Calculated properties

ScNi3Si2(11-3) surface (C2/m) | r²SCAN | surface energy: 1.80 J/m^2
CaCoIn5 (P4/mmm) | GGA-PBEsol | shear modulus μ: 36 GPa | Young's modulus: 91 GPa
LiAsTeO6 (P-31c), ion: Li, by: vacancy, directions: 1 | a learned potential (on structures that it relaxed and DFT didn't) | activation energy for lithium migration by the vacancy mechanism along the most favourable path, from a machine-learned interatomic potential: 1.05 eV
ordered Ge0.125Si0.875 (P1) | r²SCAN | formation energy from the elements: 0.00 eV atom⁻¹
ordered Sr0.5Ca0.5Al2O4 (P2_1) | the RPA on formation and cohesion (on r2SCAN's orbitals) | RPA formation energy: -3.38 eV atom⁻¹ | cohesive energy E_coh from ACFDT-RPA: 5.93 eV atom⁻¹
CaAl2Si2-type BaMg2As2 (P-3m1) | AFQMC on cohesion (against r2SCAN+rVV10) | change in cohesive energy on going from DFT to auxiliary-field QMC: -0.23 eV atom⁻¹
Hf2Zn3(001) surface (Cmcm) | r²SCAN | work function φ: 4.35 eV
TiNb2C3 (P-3m1) | r²SCAN | volume per atom: 10.9 Å³ per atom
Sr3Fe3TaSi2O14 (P321) | r2SCAN+U | theoretical band gap: 3.02 eV
SiBr2Cl2 (P21/c) | DD-RSH-CAM with spin-orbit coupling | theoretical band gap: 7.74 eV
Fe3Pd4Cu(100) surface (P4/mmm) | r²SCAN | surface energy: 1.89 J/m^2
Li4ZnN2 (R-3m) | r²SCAN | incompressibility: 70 GPa
NaMgH3 (Pnma) | r²SCAN | formation energy from the elements: -0.30 eV atom⁻¹ [experimental value: formation enthalpy = -145 kJ/mol (from hydrogen's equilibrium pressures)]
ThNb2C2 (C2/c) | r²SCAN | volume per atom: 15.8 Å³ per atom
chalcopyrite cadmium silicon arsenide | r²SCAN | mass density: 5.03 g/cm^3 | E_compound − E_competing phases: -48 meV per atom | cohesive energy per atom: 3.07 eV atom⁻¹ [experimental value: density = 5.117 g/cm³ (chalcopyrite, X-ray)]
K2NiF4-type Ba2ZrO4 | TASK | theoretical direct–fundamental bandgap difference (TASK): 0.13 eV
ScMo2O6 (P4_2/mnm) | r²SCAN | incompressibility: 232 GPa
LiBaBO3 (P2_1/c) | the RPA on the volume (on r2SCAN's orbitals) | V_RPA: 12.52 Å³ per atom [experimental value: volume = 12.03 Å³/atom (diffraction)]
Hf4GaN2(10-13) surface (P6_3/mmc) | r²SCAN | work function φ: 3.94 eV
Ge3Te2Se(10-13) surface (P-3m1) | r2SCAN+rVV10 (remark: perhaps lowered by a distortion) | surface energy: 0.35 J/m^2
CaSb2Te4 (R-3m) | HSE06, with r2SCAN's spin-orbit correction | theoretical absorber band gap in the cell: 0.53 eV
CoZn3 (P6_3/mmc) | r²SCAN | mass density: 8.26 g/cm^3 | E_compound − E_competing phases: 57 meV per atom | cohesive energy per atom: 2.28 eV atom⁻¹ | DOS at EF: 0.38 per eV per atom
YAgHg2F8 (I4/mmm) | r²SCAN | mass density: 7.31 g/cm^3 | cohesive energy per atom: 3.72 eV atom⁻¹
orthorhombic barium digermanide, temperature: 900, doping: 20 | scattering in proportion to the density of states in r2SCAN | S (n-type, 10²⁰ cm⁻³, 900 K, τ ∝ 1/DOS): -237 uV/K | Seebeck coefficient α at 900 K for 10²⁰ cm⁻³ hole doping with relaxation time τ ∝ 1/DOS: 179 uV/K